Computed values

WMn$_{2}$Pt (No. 123), +1.6% axial strain in the [110] direction / PET-OMat-S (machine-learned potential) (remark: without LO-TO splitting) / highest Γ-point phonon frequency: 240 1/cm
CuZr$_{2}$N (No. 166) / DFT-PBEsol / frequency of the lowest Γ-point optical mode (negative values denote imaginary frequencies): 120.9 1/cm
CaSc$_{2}$HfO$_{6}$ (No. 148) / DFT-r2SCAN / static ε$_{r}$: 14.7
ZrAuIn (No. 216) / HSE12s / calculated smallest direct gap: 0.794 eV
Cd3Zn4O7 (R3m) / SevenNet-l3i5 (machine-learned potential) / formation enthalpy: -1.20 eV per atom
AlIn$_{3}$S$_{2}$Se$_{4}$ (No. 1) / DFT (LDA) / electron effective mass m*: 0.14 m_0
Zn$_{3}$S$_{2}$Se (No. 36) / evGW0@r²SCAN / calculated smallest direct gap: 3.613 eV
TlKCl$_{2}$ (No. 166) / WC / atomic volume: 30.8 Å^3/atom
β-ErH2 (Fm-3m), +1% biaxial strain in the (110) plane / DFT-PBEsol / atomic volume: 11.5 Å^3/atom; vs observed: unstrained ErH2 (Fm-3m): volume 11.20 Å³/atom (diffraction)
tetragonal PtS, (100) plane strained biaxially by -1.5% / DFT-PBEsol / atomic volume: 18.0 Å^3/atom; vs observed: unstrained PtS (P42/mmc): volume 18.36 Å³/atom (diffraction)
MgHgZn$_{3}$S$_{5}$ (No. 160) / r²SCAN+D3(BJ) / reciprocal of the direction-averaged inverse hole effective mass: 0.551 m_0
Mn$_{2}$PtGe (No. 123), -3.6% axial strain in the [100] direction / HSE12 / frequency of the lowest Γ-point optical mode (negative values denote imaginary frequencies): 90.56 1/cm
Al$_{5}$P$_{2}$As$_{3}$ (No. 119), 6 GPa / DFT-r2SCAN / cell parameter a: 3.877 Å / lattice parameter c: 27.35 Å / ρ: 3.407 g/cm³ / avg. NN distance r$_{NN}$: 2.367 Å / shortest As–neighbor distance in the first coordination shell: 2.394 Å / maximum distance from As to its first-shell neighbors: 2.395 Å
GdOH (No. 129) / LDA+U / electron effective mass m*: 0.38 m_0
CuTl$_{3}$As$_{2}$Se$_{2}$ (No. 115) / PET-OMat-S (machine-learned potential) / frequency of the lowest Γ-point optical mode (negative values denote imaginary frequencies): 25.71 1/cm / average lattice thermal conductivity at room temperature: 2.781 W/(m·K) / phonon thermal conductivity perpendicular to the c-axis at room temperature: 2.972 W/(m·K) / lattice thermal conductivity κ$_{L}$ along c at room temperature: 2.398 W/(m·K) / orientation-averaged phonon thermal conductivity at room temperature for isotopically pure material: 2.787 W/(m·K)
CdHgZn$_{2}$S$_{4}$ (No. 160), -1.5% axial strain in the [11-20] direction / Stillinger-Weber (force field) / atomic volume: 22.1 Å^3/atom